DFT results

Formula  Symmetry  System  Functional  Atomic volume [A^3/atom]  expt.
4H-ZnS  -  -1.5% biaxial strain parallel to (0001)  revPBE+D3(BJ)  18.7  unstrained ZnS (4-layer polytype, P63mc): volume = 19.81 Å³/atom (diffraction)
ordered In0.5Ga0.5Sb  Cm  -  PBEsol  31.5  -
TiHfBr5Cl3  P1  +3% biaxial strain parallel to (001)  PET-OMAD-S+D3(BJ) (machine-learned potential)  27.9  -
ZnAg3  Pm-3m  -  PET-OMAD-S (machine-learned potential)  15.9  -
Ta  Fm-3m  -  PET-OMAD-S (machine-learned potential)  18.2  Ta (P-421m): volume = 18.44 Å³/atom (295 K, diffraction)
NiCoSi4  R-3m  -  PBE  13.0  -
ordered Mg0.8Zn0.2O  R-3m  -3% biaxial strain parallel to (10-10)  SevenNet-l3i5+D3(BJ) (machine-learned potential)  9.0  -
ordered W0.75Mo0.25  P2/m  -  PET-OMAD-S (machine-learned potential)  15.6  -
ZrSi5C5Sn  P3m1  -  PET-OMat-S (machine-learned potential)  13.2  -
GeFe2O4  Fd-3m  external pressure of 12 GPa  MACE-MPA-0 (machine-learned potential)  10.5  GeFe2O4 (Fd-3m) at ambient pressure: volume = 10.63 Å³/atom (diffraction)
NiAs-type MgS  P6_3/mmc  -  MACE-MPA-0 (machine-learned potential)  17.8  MgS (Fm-3m): volume = 17.61 Å³/atom (diffraction)
ordered In0.4Ga0.6N  R3m  -  PET-MAD-S 1.6 (machine-learned potential)  13.0  -
Rb3Au3Sb2  R-3m  -  MACE-MPA-0 (machine-learned potential)  35.0  volume = 32.49 Å³/atom (diffraction)
InLi  Pm-3m  -  CHGNet 0.3.0 (machine-learned potential)  19.6  InLi (Fd-3m): volume = 19.53 Å³/atom (diffraction)
GeSb2Se4  I-4m2  external pressure of 0.5 GPa  PBEsol  25.2  -
SnGe  P63mc  +1.2% biaxial strain in the (11-20) plane  PBE  30.5  -